First-principles data

GeAs2S (space group Pmn21)
functional: r²SCAN+rVV10
cell volume per atom: 22.4 A^3/atom

ferroelectric LiTaO3 (space group R3c)
functional: PBE0
cell volume per atom: 10.5 A^3/atom
expt.: volume 10.57 Å³/atom (293 K, diffraction)

NaSnO(PO4) (space group #15)
functional: DFT-LDA
cell volume per atom: 11.6 A^3/atom

Li7(CN2)3(N3) (space group P-1)
functional: DFT (r2SCAN)
cell volume per atom: 11.2 A^3/atom

YZn2In (space group #225)
functional: DFT (r2SCAN)
cell volume per atom: 19.9 A^3/atom

Au3Cd (space group I4/mmm)
functional: DFT (r2SCAN)
cell volume per atom: 18.0 A^3/atom
expt.: Au3Cd (P4/mmm): volume 17.46 Å³/atom (diffraction)

ScNi4H5 (space group #87)
functional: DFT (r2SCAN)
cell volume per atom: 7.1 A^3/atom

BaPb2Sb2 (space group #160)
functional: r²SCAN+rVV10
cell volume per atom: 37.0 A^3/atom

ScTi2O4 (space group I4/mmm)
functional: DFT (r2SCAN)
cell volume per atom: 10.5 A^3/atom

NaCa2N (space group P-3m1)
functional: DFT-LDA
cell volume per atom: 24.7 A^3/atom

LuZn3N3 (space group #194)
functional: hybrid DFT (HSE06)
cell volume per atom: 12.1 A^3/atom

Tl6SeCl4 (space group #128)
functional: r²SCAN+rVV10
cell volume per atom: 29.2 A^3/atom